Calculations on NaSb2Te4Tl (space group #12) with PBEsol yield a volume of 31.7 Å³/atom.
With PBE, we obtain for MgO2Zn (space group #115) ((001)-plane biaxial strain: -1%) a lowest optical phonon at the zone centre (negative if imaginary) of 175.9 cm⁻¹ and a mean electronic relative permittivity of 3.755.
With PBEsol, we obtain for Al2CaHfO6 (space group #155) a density of 6.258 g/cm³, a mean distance to the nearest neighbour of 1.931 Å, a lattice constant a of 5.205 Å, a lattice constant c of 12.50 Å and a mean distance from the Ca site to its 3 nearest neighbours of 2.223 Å.
Calculations on CoO2Zn (space group #187) with PBEsol (remark: doubtful) yield a largest spin moment on one atom of 2.560 μB.
With PBEsol, we obtain for AlLa2O6Ru (space group #148) (-0.5% [0001] uniaxial strain) a volume of 11.5 Å³/atom.
Calculations on Ag2NbO6Ta (space group #146) ((11-20)-plane biaxial strain: +2.4%) with r2SCAN yield a lattice constant c of 14.14 Å, a density of 7.784 g/cm³, a mean distance to the nearest neighbour of 2.006 Å, a shortest distance from Ta to its first shell of neighbours of 1.880 Å, a longest distance from Ta to its first shell of neighbours of 2.204 Å and a strain normal to the (11-20) plane of -2.225 %.
Calculations on disilver sulfide (space group #224) with PBEsol yield a calculated band gap of 1.66 eV. In the lab, Ag2S (P21/c) shows a band gap of 0.9 eV (300 K).
Calculations on a sheet of Ge2CO2 (-3% biaxial strain in its plane) with PBE+D3 yield a calculated band gap of 1.84 eV.
With GFN1-xTB (tight binding), we obtain for InGaN2 (space group P3m1) (+2.4% biaxial strain in the (0001) plane) a volume of 15.4 Å³/atom.
Calculations on Ag5In3 (space group #6) with SevenNet-0 (machine-learned potential) yield a volume of 20.4 Å³/atom.
With rev-vdW-DF2, we obtain for Cr2BiBr2I (space group Pmm2) a density of 6.087 g/cm³, a mean distance to the nearest neighbour of 2.606 Å, a lattice constant a of 3.629 Å, a lattice constant b of 5.784 Å, a lattice constant c of 7.794 Å and a mean distance from the Bi site to its 2 nearest neighbours of 2.891 Å.
With Stillinger-Weber (force field), we obtain for zinc-blende cadmium(II) selenide (external pressure of 4 GPa) a volume of 25.9 Å³/atom. In the lab, CdSe (P63mc) at ambient pressure shows a volume of 28.05 Å³/atom (diffraction).
With PBE, we obtain for Ag2TaTi (space group #10) a calculated band gap of 0.00 eV.
With r2SCAN, we obtain for LuNbO8Si2 (space group #119) (remark: doubtful: it includes the strain energy of another functional's geometry) an energy of formation of -3.24 eV/atom.
With LDA, we obtain for Al2GaSb3 (space group #156) an elastic constant C33 of 112.0 GPa, an elastic constant C44 of 29.25 GPa, a Poisson's ratio (Hill average) of 0.255, a Vickers hardness (empirical estimate) of 4.983 GPa, a longitudinal speed of sound in a polycrystal of 4.574 km/s and a transverse speed of sound in a polycrystal of 2.622 km/s.
With GFN1-xTB (tight binding), we obtain for ZrGeSi4N8 (space group Pm) (-2.4% biaxial strain in the (001) plane) a volume of 11.6 Å³/atom.
Calculations on Al2InSb3 (space group #119) with PET-OMAD-S (machine-learned potential) yield a volume of 30.8 Å³/atom.
Calculations on In2PSb (space group P3m1) with PET-OMAD-S (machine-learned potential) yield an elastic constant C44 of 19.41 GPa, a Poisson's ratio (Hill average) of 0.308, a Vickers hardness (empirical estimate) of 3.327 GPa, a longitudinal speed of sound in a polycrystal of 3.860 km/s, a transverse speed of sound in a polycrystal of 2.032 km/s and an elastic Debye temperature of 218.3 K.
Calculations on TiVSi2 (space group R-3m) with PBEsol yield a calculated band gap of 0.00 eV.
With GW (G₀W₀@LDA), we obtain for 1T-stannic selenide ((0001) plane strained biaxially by -1.5%, remaining dimensions unchanged) a calculated smallest direct gap of 1.512 eV. Experimentally, unstrained SnSe2 (CdI2 type, P-3m1) has a smallest direct gap of 1.97 eV (single crystal, 77 K, allowed direct transitions, optical absorption edge).
With PBEsol, we obtain for GeNb3Pt3Si2Sn (space group #6) (cell parameters taken from Nb3Co3SnGeSi2) a density of states within about 0.2 eV of the Fermi level of 0.437 states/eV per atom.
With PBE+D3(BJ), we obtain for In4S3Se (space group #156) a lowest optical phonon at the zone centre (negative if imaginary) of 22.21 cm⁻¹.
With MACE-MPA-0 (machine-learned potential), we obtain for indium monoiodide (space group #63) a bulk modulus of 11 GPa.
With PBEsol, we obtain for cobalt monogermanide (space group #164) a density of states within about 0.2 eV of the Fermi level of 0.819 states/eV per atom, a spin polarisation near the Fermi level of -43.96 % and a largest spin moment on one atom of 1.845 μB.